First-principles data

Task: estimate the optB88-vdW result for Au (Im-3m).
Answer: average volume per atom 17.9 Å³ per atom
When Au (Fm-3m) is measured, the volume is 16.88 Å³/atom (293 K, diffraction).

Q: What does rev-vdW-DF2 give for CoMoS2Se2 (Cm)?
A: The average of the 6 shortest interatomic distances from the Co site is 2.392 Å.

Task: estimate the GFN1-xTB (tight binding) result for an atomically thin sheet of MoS2 (-1.5% uniaxial strain along the shortest lattice vector).
Answer: electron effective mass 0.54 m_0

Q: What does r2SCAN meta-GGA give for α-CaF2 (biaxially strained by +1% in the (111) plane)?
A: The calculated E_g is 7.97 eV.
As measured, unstrained CaF2 (Fm-3m) has a band gap of 12.0 eV.

Q: What does DFT (PBE) give for tetragonal RuCaO2Se (P4/mmm)?
A: The average volume per atom is 16.3 Å³ per atom.

Q: What does EAM (force field) give for monoclinic AlCuAg2 (C2/c)?
A: The G_H is 38.86 GPa, the Young's modulus E in the Hill approximation is 105.4 GPa, the maximum phonon frequency at Γ (simulation cell) is 282.4 1/cm, the Poisson's ratio (Voigt–Reuss–Hill average) is 0.356, the polycrystalline longitudinal elastic wave velocity v_l is 4.649 km s⁻¹ and the aggregate shear-wave velocity V_S is 2.197 km s⁻¹.

Task: estimate the DFT (PBE) result for hexagonal CoCr6Mo (P-6m2).
Answer: D(E) averaged from about 0.2 eV below to about 0.2 eV above E_F 1.673 states/eV per atom

Q: What does PET-MAD-S 1.6 (machine-learned potential) give for orthorhombic In2B2PBi3 (Pmm2) (remark: doubtful: it relaxed to a cell whose proportions differ from the given one's by over 8%)?
A: The average volume per atom is 27.0 Å³ per atom.